Computed values

r²SCAN predicts that BaNi2Mn2O8 (barium nickel manganese oxide) in R-3 has a highest spin moment of any atom of 1.630 μ_B.

LAK gives CuSnO2 (copper tin oxide) in I4mm (remark: doubtful) a highest spin moment of any atom of 0.608 μ_B.

AM05+U predicts that FeVO4 (iron vanadium oxide) in Cmcm (sheared by +0.75% between the [001] and [010] axes) (remark: not the ground state) has a highest spin moment of any atom of 4.274 μ_B. Measurements on unstrained FeVO4 (P-1) find an ordered moment of 4.51 μB (for Fe, the largest of three sites, along the ellipse's major axis, at 2 K, by neutron diffraction).

PBE gives a sheet of Cr3CoS4Br4 (+2.4% uniaxial strain along a shortest lattice vector, other dimensions held) a highest spin moment of any atom of 2.872 μ_B, an E(ε) − E(0) of 4.764 meV per atom and a 2D uniaxial stress σ (positive in tension) of 2.258 N/m.

PBEsol gives MgMnTe2 in Cm (+2.25% uniaxial strain along [001], other dimensions held) a highest spin moment of any atom of 4.157 μ_B, an E(ε) − E(0) of 2.769 meV per atom and a stress along the uniaxial loading direction (positive for tension) of 1.295 GPa.

r²SCAN predicts that KNaNiF4 in Fmm2 (-1% biaxial strain in the (110) plane) has a highest spin moment of any atom of 1.702 μ_B, an E(ε) − E(0) of 1.101 meV per atom and a mean biaxial stress (tension positive) of -0.968 GPa.

PBE+U gives Eu13Mn4Hg7 intermetallic in R3m a highest spin moment of any atom of 6.830 μ_B.

PBE+U predicts that ScCrO3 (scandium chromium oxide) in R3c (antiferromagnetic order between adjacent (0001) planes) has a highest spin moment of any atom of 2.744 μ_B. Measurements on ScCrO3 (Pnma) find an ordered moment of 2.7 μB (for Cr, 1.5 K, neutron powder diffraction).

r²SCAN gives MgNiZn8O10 (magnesium nickel zinc oxide) in Cm a highest spin moment of any atom of 1.700 μ_B.

r²SCAN predicts that VCl2 (vanadium chloride) in C2/m (sheared by +4.5% between the [010] and [001] axes) has a highest spin moment of any atom of 2.428 μ_B.

PBE0 predicts that CrCl3 (chromium chloride) in P3212 has a highest spin moment of any atom of 2.786 μ_B. Measurements on CrCl3 (P3212) find an ordered moment of 2.82 μB (for Cr, 4.2 K).

PBE+U gives Rb2K2Ni3O6 in C2/m a highest spin moment of any atom of 1.000 μ_B.

PBE predicts that SrCo4C (strontium cobalt carbide) in Pnma has a highest spin moment of any atom of 1.420 μ_B.

r²SCAN gives KNa3MnO4 (potassium sodium manganese oxide) in P-1 a highest spin moment of any atom of 2.820 μ_B.

LDA gives NiWO4 in Cmmm (spins alternating (110) planes) a highest spin moment of any atom of 1.118 μ_B. Experimentally, NiWO4 (P2/c) has an ordered moment of 2.25 μB (for Ni, by neutron diffraction, on a single crystal).

revPBE predicts that Cd2MnO4 (cadmium manganese oxide) in Fmmm (external pressure of 7.5 GPa) has a highest spin moment of any atom of 2.186 μ_B.

PBE gives Lu2PdNiGe2 in Pmmn a highest spin moment of any atom of 0.000 μ_B.

LDA gives Mn2SnMoO7 (manganese tin molybdenum oxide) in Cm a highest spin moment of any atom of 4.193 μ_B.

PBE gives ScNiSb (scandium nickel antimonide) in F-43m (lattice fixed to that of LuNiSb) a highest spin moment of any atom of 0.000 μ_B.

PBEsol predicts that Li2MnF4 (lithium manganese fluoride) in Cmmm (+2% biaxial (001) strain at constant perpendicular cell length) has a highest spin moment of any atom of 4.550 μ_B, an E(ε) − E(0) of 2.520 meV per atom and a mean biaxial stress (tension positive) of 2.549 GPa.

r²SCAN gives O3-type CrNaO2 (remark: not the ground state; doubtful) a highest spin moment of any atom of 2.465 μ_B.

r²SCAN predicts that CrB2O4F in P32 has a highest spin moment of any atom of 2.920 μ_B.

r²SCAN gives Sr2V6O13 (strontium vanadium oxide) in Cm a highest spin moment of any atom of 1.690 μ_B.

r²SCAN predicts that LiMoP2O8 in P21/c has a highest spin moment of any atom of 0.880 μ_B.

r²SCAN gives MnZnTiO4 in P4122 a highest spin moment of any atom of 4.470 μ_B.

PBE gives Mg4Co7As6 (magnesium cobalt arsenide) in Im-3m a highest spin moment of any atom of 0.000 μ_B.

rev-vdW-DF2 predicts that NiBr2 in P-3m1 has a highest spin moment of any atom of 1.346 μ_B. Experiment gives NiBr2 (R-3m) an ordered moment of 2 μB (for Ni).

PBE predicts that Sc2Mn2Os3B4 (scandium manganese osmium boride) in Pbam has a highest spin moment of any atom of 0.460 μ_B.

PBEsol predicts that Y2NiMnO6 in P-6m2 has a highest spin moment of any atom of 3.433 μ_B. Experimentally, Y2NiMnO6 (P21/c) has an ordered moment of 3.12 μB (for Mn, 10 K, neutron powder diffraction).

PBE predicts that CrBO3 in R-3c has a highest spin moment of any atom of 3.098 μ_B.

PBEsol+U gives eskolaite (Cr2O3) (-0.5% (0001) biaxial strain) a highest spin moment of any atom of 2.923 μ_B. In the lab, unstrained Cr2O3 (corundum, R-3c) shows an ordered moment of 2.76 μB (for Cr).

HSE06 gives BiFeO3 (bismuth iron oxide) in R3m a highest spin moment of any atom of 3.997 μ_B. When BiFeO3 (perovskite, R3c) is measured, the ordered moment is 3.7 μB (for Fe, neutron diffraction).